Calculated properties

WC-type VN by LDA → average volume per atom 8 Å³/atom [measured: VN (Fm-3m): volume 8.82 Å³/atom (293 K, diffraction)]
IrCo2Ag (space group P3m1) by PBE → average volume per atom 14 Å³/atom
ordered CsTlBr₁.₅Cl₁.₅ (space group No. 42) by PBEsol → directional harmonic mean hole mass ⟨1/m_h*⟩⁻¹ 0.491 m_e
MnFePtNi (space group No. 25) by PBEsol → theoretical bandgap energy 0.0 eV
Fe₂PtNi (space group No. 47), +3% isotropic strain within the (010) plane by PBEsol → density of states within about 0.2 eV of the Fermi energy 0.721 states/eV per atom, avg. Fermi velocity v_F 3.586 10⁵ m/s, spin polarization near the Fermi level -54.98 %, maximum atom-resolved spin moment 2.752 Bohr magnetons, mean biaxial stress (tension positive) 7.252 GPa
BAlPSb (space group No. 25) by PBE+D3(BJ) → theoretical bandgap energy 0.0 eV
SrHfP₂ (space group No. 166), pressurized to 2 GPa by WC → density of states within about 0.2 eV of the Fermi energy 0.155 states/eV per atom, avg. Fermi velocity v_F 6.121 10⁵ m/s
Sb4S2TeSeI4 (space group Pm), +3.6% shear strain between [010] and [100] by PBE+D4 → directional harmonic mean hole mass ⟨1/m_h*⟩⁻¹ 1.962 m_e, strain energy 0.785 meV atom⁻¹, shear stress σ_s 0.224 GPa
CoPtCu₂ (space group No. 65) by EAM (force field) (remark: without LO-TO splitting) → highest-frequency Γ mode without LO–TO splitting 283 cm⁻¹
Al7CCl12 (space group R-3), on the lattice of Ga7CCl12 by PBE+D3(BJ) (remark: doubtful) → density of states within about 0.4 eV of the Fermi energy 0.188 states/eV per atom
PbO (space group No. 31), +1.6% isotropic strain within the (010) plane by rev-vdW-DF2 → minimum optical phonon frequency ω_min at the Γ point (imaginary modes negative) 55.81 cm⁻¹
α-PbO2-type TiO₂, uniaxial strain ε = -0.8% along [001] by PBEsol → unit-cell parameter a 4.557 Å, b-axis length 5.509 Å, unit-cell parameter c 4.847 Å, crystal density 4.360 g/cm^3, mean nearest-neighbour (NN) spacing 1.869 Å, shortest O–neighbor distance in the first coordination shell 1.869 Å [measured: TiO2 (Pbcn): a = 4.531, b = 5.501, c = 4.906 Å (powder, on the paper's own axes); unstrained TiO2 (srilankite, Pbcn): density 4.37 g/cm³]
CoN (space group F-43m) by r2SCAN → density of states within about 0.2 eV of the Fermi energy 0.720 states/eV per atom, avg. Fermi velocity v_F 5.022 10⁵ m/s
Ga₂AlPAs₂ (space group No. 44), uniaxial strain ε = +2.4% along [001] by GFN1-xTB (tight binding) → average volume per atom 23 Å³/atom
WSiC₂ (space group No. 156) by SevenNet-l3i5 (machine-learned potential) → stiffness matrix element C44 14.18 GPa
β-GaSe (space group P63/mmc), +2% biaxial strain in the (0001) plane by PBE+D3(BJ) → average volume per atom 25 Å³/atom [measured: unstrained GaSe (P63/mmc): volume 24.24 Å³/atom (diffraction)]